[PBE0] ZnIn2Te4 (I-4): E_form = -0.53 eV/atom
[revPBE+D3] Tl6SI4 (P4/mnc, #128): average volume per atom = 37.0 A^3/atom; vs lab value: volume 36.69 Å³/atom (293 K, diffraction)
[G0W0 from r²SCAN, plus r²SCAN's shift by spin-orbit coupling] NaGe3P3 (Pmc21, #26), on the r2SCAN structure: calculated band gap = 2.02 eV; vs lab value: band gap 2.06 eV (powder, diffuse reflectance)
[G0W0 from PBE] La2ZrS5 (Pnma, #62), on the r2SCAN structure: calculated band gap = 2.18 eV
[vdW-DF2] zinc selenite (ZnSeO3) (Pbca, #61): cell parameter a = 6.472 Å, b lattice parameter = 12.288 Å, c-axis lattice parameter = 7.401 Å; vs lab value: a = 6.225, b = 11.976, c = 7.188 Å (diffraction, on the paper's own axes)
[PBE+U] thortveitite-type manganese pyrophosphate: static relative permittivity = 10.7; vs lab value: static permittivity 7.34 (powder, microwave dielectric measurement)
[DFT-LDA] Y3Ga5O12 garnet: bulk modulus = 185 GPa; vs lab value: bulk modulus 175 GPa (garnet, single crystal, from measured elastic constants, Brillouin scattering)
[vdW-DF3-opt2] LiNiPO4 (Pnma): cell parameter a = 9.995 Å, b lattice parameter = 5.842 Å, c-axis lattice parameter = 4.677 Å; vs lab value: a = 10.02 Å (olivine, orthorhombic Pnma, Pnma setting, on the paper's own axes)
[OFR2] MgS (F-43m): calculated band gap = 3.71 eV
[optB88-vdW] spinel cadmium ferrite: cell parameter a = 8.739 Å; vs lab value: a = 8.7 Å (spinel)
[r²SCAN, Reuss's bound at 300 K] alunite (KAl3(SO4)2(OH)6): bulk modulus = 47 GPa
[r²SCAN+rVV10] Mo2C (Pbcn): E_form = -0.15 eV/atom; vs lab value: formation enthalpy -0.181 eV/atom (orthorhombic, 298 K)
[AM05] CdSiP2 (I-42d): c33 = 109 GPa, c44 = 55.0 GPa, c66 = 53.3 GPa
[B3LYP] fergusonite samarium niobate (remark: of the electrons alone, at long wavelengths): refractive index = 2.01, n_max − n_min = 0.0614
[r²SCAN+rVV10] Cs2Sb (Pnma, #62): cell parameter a = 16.051 Å, b lattice parameter = 6.346 Å, c-axis lattice parameter = 11.129 Å; vs lab value: a = 15.985, b = 6.319, c = 10.995 Å (diffraction, on the paper's own axes)
[revPBE] aluminum iodide (AlI3) (P21/c, #14) (remark: it relaxed far from the starting structure): E_form = -0.73 eV/atom; vs lab value: formation enthalpy -72.8 kcal/mol (298 K)